Simulation summary

## α-tin, at 4 GPa
PBE results
mean density of states in a window of roughly ±0.2 eV centred on EF: 0.040 states/eV per atom

## alpha-germanium telluride, +0.8% biaxial strain in the (0001) plane
SCAN results
atomic volume: 26.6 Å³/atom
expt.: unstrained GeTe (Fm-3m): volume = 27.16 Å³/atom (diffraction)

## cubic gallium phosphide, -0.75% biaxial strain in the (001) plane
rSCAN results
electron effective mass: 0.31 m_0
expt.: GaP (F-43m): electron mass = 0.25 m_e (n-type, cyclotron mass, B along [100], pulsed-field cyclotron resonance)

## GaBP2 (P-4m2)
SevenNet-l3i5 (machine-learned potential) results
ΔEf: -0.27 eV atom⁻¹